[PET-MAD-S 1.6 (machine-learned potential)] B1 BaTe: cell volume per atom = 43.7 Å3/atom [expt.: volume 42.62 Å³/atom (diffraction)]
[DFT (PBE)] monoclinic MgC4H4O4 (space group C2), v_O^{0} defect (site 1 of 2), 26-atom host supercell, chemical potentials taken from the elemental phases (remark: doubtful: it includes the strain energy of another functional's geometry): formation energy = 4.72 eV
[r2SCAN meta-GGA] chalcopyrite AgGaSe2, (110) surface, 6.3 Å thick film: calculated E_g (direct) = 1.892 eV [expt.: bulk AgGaSe2 (I-42d): band gap 1.83 eV (direct)]
[r2SCAN meta-GGA] hexagonal Mg2Sc (space group P6_3/mmc): DOS near E_F (about ±0.4 eV) = 0.977 states/eV per atom
[DFT (PBEsol)] TaNbAsP (space group Imm2): cell length a = 3.345 Å, unit cell dimension b = 3.405 Å, c-axis lattice parameter = 11.44 Å
[DFT (PBEsol)] orthorhombic NbTaSi2 (space group Pmm2): DOS near E_F (about ±0.4 eV) = 0.402 states/eV per atom
[DFT (PBE)] hexagonal AgAl (space group P-6m2), v_Ag^{0} defect, in the aluminum-rich limit, using a cell of 36 atoms: formation energy = 0.28 eV
[DFT (PBEsol)] MgSiO3, (100) film, about 12 Å thick (on the ordered crystal's own axes), with Se for the outermost O: average nearest-neighbor distance = 1.764 Å, vertical distance between the top and bottom atoms = 13.54 Å, minimum distance d_min from a substitution site to any atom in the rest of the slab = 2.195 Å
[DFT (PBE)] rhombohedral InAlO3 (space group R32), v_O^{0} defect (4-fold site), 40-atom supercell: avg. 1NN radial relaxation around the defect (+ outward, − inward) = -0.091 Å, displacement d_max of the most displaced host atom = 0.369 Å
[DFT (PBE)] tetragonal BaCdSbF (space group P4/nmm), (100) surface, 9.3 Å thick film: calculated bandgap = 0.79 eV
[rev-vdW-DF2] AlBCO (space group P3m1), sheet, 2 layers (remark: doubtful): CBM depth below vacuum = 3.21 eV
[DFT (PBEsol)] tetragonal SnSiO4 (space group P-42_1m), (001) surface, 11.9 Å thick film: CBM depth below vacuum = 5.14 eV